- LiZn [Pm-3m, #221]: PBE volume 14.9 Å³/atom; vs lab value: LiZn (Fd-3m): volume 15.14 Å³/atom (diffraction)
- Sn2SiGeO8 [P1, #1], +0.8% biaxial strain in the (010) plane: PET-MAD-S 1.6 (machine-learned potential) volume 18.1 Å³/atom
- rocksalt SnSe, +0.75% uniaxial strain along [001]: PBE volume 27.9 Å³/atom; vs lab value: unstrained SnSe (Fm-3m): volume 27.27 Å³/atom (diffraction)
- Pb2TeO5 [C2/m]: PBE volume 18.9 Å³/atom; vs lab value: Pb2TeO5 (Cc): volume 14.62 Å³/atom (diffraction)
- Pd4S5F3 [Imm2, #44], at 12 GPa: PBE volume 15.3 Å³/atom
- InGaSeTe [P6_3mc, #186]: r2SCAN+D3(BJ) volume 30.0 Å³/atom
- La2Y2N3F3 [Pm, #6]: PBE volume 17.3 Å³/atom
- ScBiAl2O6 [P4/mmm]: MACE-MPA-0 (machine-learned potential) volume 10.4 Å³/atom
- TiWN [P3m1], +1.5% uniaxial strain along [0001]: PBE volume 12.4 Å³/atom
- KSrWNbO6 [F-43m, #216]: PET-OMat-S (machine-learned potential) volume 13.5 Å³/atom
- Na2CuNbO4 [P-6m2, #187], at 1.5 GPa: PBE volume 13.5 Å³/atom
- Pb3SnO [Pm-3m]: MACE-MPA-0 (machine-learned potential) volume 26.1 Å³/atom
- In3PAs2 [Imm2, #44]: PBE volume 28.4 Å³/atom
- C15 CaNi2 [Fd-3m, #227]: PBEsol volume 14.7 Å³/atom
- Mg4GeSiO8 [P3m1, #156], -1.6% uniaxial strain along [0001]: PBEsol volume 10.7 Å³/atom
- PdNi3Si4 [Pm, #6], -1.2% uniaxial strain along [001]: SevenNet-l3i5 (machine-learned potential) volume 12.9 Å³/atom